Calculated properties

We ran PBEsol on CsHI$_{2}$ (I4/mcm) and found that its mean electron mass is 0.71 electron masses.

When RuPtAl$_{2}$ (P4/mmm) is calculated with PBEsol (remark: doubtful: it relaxed to a cell whose proportions differ from the given one's by over 8%), the density of states within about 0.4 eV of the Fermi level is 0.201 states/eV per atom, the highest zone-centre vibration of the computed cell is 352.1 cm⁻¹ and the energy of mixing from RuAl and PtAl in the Pm-3m structure is -144.6 meV/atom.

When CaMg3C8 (Immm) is calculated with r²SCAN, the hole mass (harmonic mean over directions) is 1.402 m_e and the highest zone-centre vibration of the computed cell is 2005 cm⁻¹.

When KTlSn$_{2}$Br$_{6}$ (R3) is calculated with HSE06, the mean electron mass is 0.56 electron masses.

When Rh$_{3}$Ag$_{2}$Sb (P-3m1) is calculated with HSE06, the bulk modulus is 177 GPa.

When ScGaN2 (Cm) (+2% uniaxial strain along [010], other dimensions held) is calculated with PET-OMAD-S (machine-learned potential), the lowest optical phonon at the zone centre (negative if imaginary) is 131.8 cm⁻¹.

We ran MACE-MPA-0+D3(BJ) (machine-learned potential) on CaCdOTe (P6$_{3}$mc) and found that its lowest optical phonon at the zone centre (negative if imaginary) is 38.18 cm⁻¹.

When Mg2Ge2P3Bi (C2) is calculated with r2SCAN+SOC, the mean electron mass is 0.20 electron masses.

When CuInSb (Fmmm) is calculated with MACE-MPA-0 (machine-learned potential), the bulk modulus is 62 GPa.

When BeHg$_{3}$S$_{4}$ (P-43m) is calculated with rSCAN, the hole mass (harmonic mean over directions) is 0.881 m_e.

We ran r2SCAN+SOC on La$_{4}$CS$_{2}$ (Cmmm) and found that its energy of formation is -1.5 eV per atom.

When KBiSTe (R3m) is calculated with PBEsol, the static permittivity is 32.

We ran PBEsol on Cd$_{4}$MgSe$_{5}$ (I-4m2) and found that its elastic constant C13 is 45.01 GPa, its elastic constant C33 is 61.22 GPa, its elastic constant C44 is 22.25 GPa, its Poisson's ratio (Hill average) is 0.363, its longitudinal speed of sound in a polycrystal is 3.702 km/s and its transverse speed of sound in a polycrystal is 1.714 km/s.

We ran PBEsol on Ca4Ta2O9 (P63/m) and found that its elastic constant C13 is 59.44 GPa, its elastic constant C33 is 131.1 GPa, its elastic constant C44 is 44.38 GPa, its Poisson's ratio (Hill average) is 0.295, its longitudinal speed of sound in a polycrystal is 5.686 km/s and its transverse speed of sound in a polycrystal is 3.065 km/s.

When CdZn$_{3}$O$_{4}$ (R3m) is calculated with r²SCAN, the hole mass (harmonic mean over directions) is 0.422 m_e.

When BaNiO2 (Cmcm) (+3.6% shear strain between [001] and [010]) is calculated with r²SCAN, the energy relative to the unstrained cell is 1.483 meV/atom and the shear stress is 0.837 GPa.

We ran HSE06 on ScNbAl$_{4}$ (F-43m) and found that its calculated band gap is 0.0 eV.

When LaSiGe (P6/mmm) is calculated with r²SCAN, the energy of formation is -0.7 eV per atom.

We ran PBEsol on Na2YSbTe4 (P2/m) and found that its lowest optical phonon at the zone centre (negative if imaginary) is 39.19 cm⁻¹.

When NaMgIrH$_{6}$ (F-43m) is calculated with PBEsol, the mean electron mass is 0.49 electron masses.

We ran r²SCAN on TiFe2Co2Au (Imm2) (+2% biaxial strain in the (001) plane) (remark: doubtful) and found that its lattice constant a is 4.908 Å, its lattice constant b is 4.919 Å, its lattice constant c is 6.630 Å, its density is 9.842 g/cm³, its mean distance to the nearest neighbour is 2.509 Å and its shortest distance from Fe to its first shell of neighbours is 2.391 Å.

We ran r2SCAN+D3(BJ) on Hf$_{2}$SnSTe$_{4}$Se (P1) (remark: doubtful: it relaxed to a cell whose proportions differ from the given one's by over 8%) and found that its volume is 30 Å³ per atom.

We ran r²SCAN on Ga$_{2}$GeTe (I-42d) and found that its mean electron mass is 0.04 electron masses.

We ran HSE06 on NbFeNiIn (Imm2) and found that its calculated band gap is 0.0 eV.

When C$_{2}$CdN$_{2}$S$_{2}$ (P2$_{1}$/c) is calculated with r2SCAN+D3(BJ), the density is 2.983 g/cm³, the mean distance to the nearest neighbour is 1.465 Å, the lattice constant a is 5.580 Å, the lattice constant b is 3.774 Å, the lattice constant c is 12.10 Å and the β of the conventional cell is 93.06 °.

When Mn$_{3}$MoS$_{8}$ (R-3m) is calculated with rVV10 (remark: doubtful), the density of states within about 0.4 eV of the Fermi level is 0.476 states/eV per atom, the spin polarisation near the Fermi level is -39.65 %, the shear modulus (Hill average) is 18.12 GPa, the Young's modulus (Hill average) is 46.78 GPa, the elastic constant C11 is 104.3 GPa and the elastic constant C12 is 20.12 GPa.

When Sc$_{2}$TiMnAu$_{8}$ (I4/mmm) is calculated with r²SCAN, the lowest optical phonon at the zone centre (negative if imaginary) is 47.35 cm⁻¹.

We ran PBEsol+D4 on tetragonal SrCuO$_{2}$ and found that its lowest optical phonon at the zone centre (negative if imaginary) is 150.3 cm⁻¹.

We ran r2SCAN+rVV10 on L12 TiPd$_{3}$ (-0.75% isotropic strain within the (111) plane) and found that its volume is 15 Å³ per atom. In experiments on unstrained TiPd3 (Pm-3m), the volume is 13.94 Å³/atom (diffraction).

When CdMg$_{5}$S$_{4}$Te$_{2}$ (P3m1) is calculated with PBEsol, the elastic constant C13 is 35.61 GPa, the elastic constant C33 is 70.91 GPa, the elastic constant C44 is 11.09 GPa, the Poisson's ratio (Hill average) is 0.368, the longitudinal speed of sound in a polycrystal is 4.521 km/s and the transverse speed of sound in a polycrystal is 2.067 km/s.

We ran PBEsol on Cr$_{2}$Zn (I4/mmm) (remark: not the ground state; doubtful) and found that its energy of formation is 0.2 eV per atom.

We ran OFR2 on Ra2LaSbO6 (R-3) (-1.5% uniaxial strain along [11-20]) and found that its calculated band gap is 4.1 eV.